## cubic CaYCdAg (F$\bar{4}$3m, #216)
PBEsol results
bulk resistivity at room temperature: 21.3 micro-ohm cm

## tetragonal Ni$_2$AlGe (P4/mmm, #123)
r2SCAN-L results
average DOS within approximately ±0.4 eV of the Fermi level: 0.372 states/eV per atom

## rhombohedral ZrNb$_2$C$_2$ (R$\bar{3}$m, #166), keeping the TaNb$_2$C$_2$ lattice
HSE06 results
average DOS within approximately ±0.2 eV of the Fermi level: 0.185 states/eV per atom

## tetragonal CsLiO (P4/nmm, #129)
PBEsol results
remark: doubtful
lattice thermal conductivity at 300 K, averaged over x, y and z: 3.875 W m-1 K-1
mean phonon thermal conductivity κ$_{ph}$ at 300 K, excluding phonon-isotope scattering: 3.887 W m-1 K-1

## TiMnSn2O8 (Immm)
r2SCAN results
ΔH$_f$: -2.22 eV atom⁻¹

## SrCaMgAsSb (Cmc21)
PET-OMAD-S (machine-learned potential) results
atomic volume: 28.7 A^3/atom

## trigonal K$_2$AlO$_2$F (P$\bar{3}$m1, #164)
r2SCAN results
lowest ω$_{opt}$(Γ) (< 0 if imaginary): 117.8 cm-1

## Ti5Cu (P4/mmm)
HSE06 results
average DOS within approximately ±0.2 eV of the Fermi level: 0.695 states/eV per atom

## Y4NS3 (Cmmm)
PBEsol results
atomic volume: 18.9 A^3/atom

## PbO2 (Pnnm), at 1.5 GPa
LDA results
atomic volume: 13.6 A^3/atom
experiment: PbO2 (P42/mnm) at ambient pressure: volume = 13.88 Å³/atom (diffraction)

## cubic Sc$_2$GeSe$_4$ (Fd$\bar{3}$m, #227)
PBEsol results
elastic stiffness c44: 10.20 GPa
Poisson's ratio (Hill): 0.413
longitudinal acoustic velocity (polycrystalline average): 3.883 km s⁻¹
transverse sound velocity v$_t$ of the polycrystalline aggregate: 1.495 km s⁻¹
θ$_D$^el: 172.6 K

## tetragonal HfRh$_2$Fe (P4/mmm, #123)
SCAN results
remark: not the ground state; doubtful: it includes the strain energy of another functional's geometry
ΔH$_f$: -0.69 eV atom⁻¹